Calculated properties

In2BP3O12 (P63/m, No. 176) by DFT (r2SCAN) => formation enthalpy -2.32 eV/atom
erbium orthovanadate (I41/amd, No. 141) by rev-vdW-DF2 => effective isotropic shear modulus μ 54.0 GPa, E_iso 144 GPa, Poisson coefficient ν in the isotropic approximation 0.332, elastic stiffness constant C11 262 GPa, elastic stiffness constant C12 52.9 GPa, elastic stiffness constant C13 87.6 GPa; vs measured: C11 256.6 GPa (Brillouin scattering), C12 53 GPa (Brillouin scattering), C13 79 GPa (Brillouin scattering)
manganese sulfate (Cmcm, No. 63) by r²SCANh => unit-cell edge length a 5.274 Å, cell length b 8.055 Å, unit-cell edge length c 6.783 Å; vs measured: a = 5.267, b = 8.046, c = 6.848 Å (diffraction, on the paper's own axes)
rock-salt lithium hydride by r²SCAN+D4 => effective isotropic shear modulus μ 45.4 GPa, E_iso 96.2 GPa, Poisson coefficient ν in the isotropic approximation 0.0591, elastic stiffness constant C11 85.1 GPa, elastic stiffness constant C12 12.0 GPa, elastic stiffness constant C13 12.0 GPa; vs measured: shear modulus 36.5 GPa (polycrystal, 298 K, 7Li isotope, Voigt average of single-crystal constants, ultrasound), Young's modulus 79.3 GPa (polycrystal, 298 K, 7Li isotope, Voigt average of single-crystal constants, ultrasound), Poisson's ratio 0.089 (powder, ultrasonic pulse-echo), C11 67.2 GPa (single crystal, 298 K, 7Li isotope, adiabatic), C12 14.76 GPa (single crystal, 298 K, natural Li isotopes, adiabatic)
La4FeSb2Se10 (Pbcm) by r²SCANh => volume 25.7 Å3/atom; vs measured: volume 25.19 Å³/atom (293 K, diffraction)
antifluorite potassium telluride by r²SCAN+rVV10 => volume 44.6 Å3/atom; vs measured: volume 45.15 Å³/atom (diffraction)
spinel manganese thiochromite (Fd-3m, No. 227) by DFT (r2SCAN) => formation enthalpy -1.11 eV/atom
rutile tin dioxide (P42/mnm, No. 136) by DFT-PBE => bulk modulus 172 GPa; vs measured: bulk modulus 212.3 GPa (adiabatic)
HgTe (F-43m) by vdW-DF2 => elastic stiffness constant C33 32.1 GPa, elastic stiffness constant C44 13.6 GPa, elastic stiffness constant C66 13.6 GPa; vs measured: C44 21.1 GPa (single crystal)
zircon-type lutetium orthovanadate, single point on the r2SCAN geometry by LC-ωPBE => calculated bandgap 9.94 eV; vs measured: band gap 3.87 eV (luminescence excitation spectra)
Nd3Ni13B2 (P6/mmm) by PBE0 => volume 13.2 Å3/atom; vs measured: volume 13.14 Å³/atom (diffraction)
barium chromate(V) (R-3m, No. 166) by r²SCANh => formation enthalpy -2.67 eV/atom
spinel germanium nitride by optB88-vdW => formation enthalpy -0.04 eV/atom; vs measured: Ge3N4 (phase not stated): formation enthalpy -65.27 kJ/mol (298 K)
spinel CdCr2O4 (Fd-3m) by r²SCAN0 (remark: without LO-TO splitting) => highest optical phonon frequency at Γ 731 cm^-1; vs measured: highest zone-centre phonon 647 cm⁻¹ (cubic spinel, single crystal, 290 K, Raman scattering)
Mn5Si3O12 garnet by rVV10 => calculated smallest direct gap 0.73 eV
Na3Li(SO4)2·6H2O (R3c) by HSEsol => calculated bandgap 7.19 eV
rock-salt magnesium sulfide (Fm-3m, No. 225) by hybrid DFT (HSE06) => calculated smallest direct gap 4.86 eV
silver niobate (Pbcm, No. 57) by hybrid DFT (HSE06) => formation enthalpy -1.94 eV/atom
LaRu4P12 (Im-3) by DFT (r2SCAN) => bulk modulus 173 GPa; vs measured: bulk modulus 172 GPa (filled skutterudite)
rutile nickel fluoride (P42/mnm, No. 136) by BEEF-vdW => longitudinal sound velocity 5.80 km/s, transverse sound velocity vt 2.97 km/s, characteristic Debye temperature Θ 425 K; vs measured: longitudinal speed of sound 6.147 km/s (rutile, 300 K, isotropic Hill average from single-crystal elastic constants, ultrasonic pulse), transverse speed of sound 3.088 km/s (rutile, 300 K, isotropic Hill average from single-crystal elastic constants, ultrasonic pulse), Debye temperature 461.9 K (rutile, 300 K, from elastic constants, from Hill average sound velocities at room temperature, ultrasonic pulse)
Sr2CuO2Br2 (I4/mmm, No. 139) by r²SCANh => calculated bandgap 1.99 eV
cubic europium titanate by PBE+D3 => formation enthalpy -3.22 eV/atom
stibnite Sb2S3 (Pnma) by PBE+D3 (remark: the highest polar mode's) => frequency of the q = 0 transverse optical mode 325 cm^-1
Li2PbGeS4 (I-42m, No. 121) by PBE+D3 => unit-cell edge length a 6.474 Å, unit-cell edge length c 7.732 Å; vs measured: a = 6.522, c = 7.76 Å (tetragonal, 173 K)
Tl2TeBr6 (P4/mnc, No. 128) by RPBE (remark: it relaxed far from the starting structure) => formation enthalpy -0.65 eV/atom
Sr2Si5N8 (Pmn21) by revTPSS => volume 12.2 Å3/atom
K3GdF6 (P21/c, No. 14) by vdW-DF3-opt2 => formation enthalpy -3.43 eV/atom
alpha-cobalt orthosilicate by revTPSS => formation enthalpy -1.60 eV/atom; vs measured: formation enthalpy -353 kcal/mol (single crystal, 298 K)
half-Heusler LiCdP, single point on the r2SCAN geometry by DD-r²SCANH with spin-orbit coupling => calculated bandgap 1.59 eV; vs measured: band gap 1.3 eV (half-Heusler)
CuHg(SeO3)2 (P21/c, No. 14) by revPBE+D3 (remark: in its own antiferromagnetic order) => magnetization M 0.00 μ_B/atom
B2 PdIn by LAK => formation enthalpy -0.52 eV/atom; vs measured: formation enthalpy -122.8 kJ/mol (powder, 320 K, liquid-tin solution calorimetry)
K2Sn2S5 (C2/c, No. 15) by AM05 => unit-cell edge length a 11.118 Å, cell length b 7.953 Å, unit-cell edge length c 11.595 Å, ∠(a, c) 108.11 °